Comparing methods with experiment: Young's modulus

Fe (Im-3m): calculated: DFT (LDA) 304 GPa; DFT-PBE 183.5 GPa; EAM (force field) 207.7 GPa | experiment: 207 GPa (annealed)
ceria (CeO2) (Fm-3m): calculated: DFT (LDA) 229.4 GPa; PBE0 219 GPa; DFT-r2SCAN 206 GPa | experiment: 200 GPa (ceramic, 297 K)
cubic Sc2O3 (Ia-3): calculated: PBE0 231 GPa; DFT-HSE06 230 GPa; DFT (LDA) 228 GPa | experiment: 229 GPa (powder, sonic resonance)
YB6 (Pm-3m): calculated: DFT (LDA) 217 GPa; DFT-r2SCAN 223 GPa; DFT-PBE 203 GPa | experiment: 383 GPa
α-TeO2 (P41212): calculated: DFT-HSE06 61 GPa; DFT-r2SCAN 52 GPa; DFT-PBEsol 71.48 GPa | experiment: 45 GPa
Mn2AlB2 MAB phase: calculated: DFT-PBEsol 409 GPa | experiment: 243 GPa (with 9 to 12 vol% of impurity phases, at 300 K, by resonant ultrasound spectroscopy, on a polycrystal)
bcc Ba: calculated: PBE0 12.9 GPa; DFT-PBEsol 15.55 GPa; DFT-PBE 14.14 GPa | experiment: 12.4 GPa (BCC, 298 K)
Ta2Be17 (R-3m): calculated: DFT-r2SCAN 366 GPa | experiment: 310 GPa (266 K)
cubic BaTiO3 (Pm-3m): calculated: PBE0 301 GPa; DFT-PBEsol 287.2 GPa; DFT-r2SCAN 293 GPa | experiment: 120 GPa (cubic, ceramic, above Tc)
BaB6 (Pm-3m): calculated: DFT (LDA) 326 GPa; PBE0 322 GPa; DFT-HSE06 319.9 GPa | experiment: 385.4 GPa (293 K); 385 GPa (CaB6 type)
rock-salt CaO (Fm-3m): calculated: DFT-PBE 180.7 GPa; DFT-HSE06 195.8 GPa; DFT-PBEsol 195.4 GPa | experiment: 181 GPa (polycrystal, 273 K); 200 GPa (ceramic)
layered LiCoO2 (R-3m): calculated: DFT (LDA) 246.3 GPa; DFT-PBEsol 232 GPa; DFT-PBE 210 GPa | experiment: 191 GPa (nanoindentation)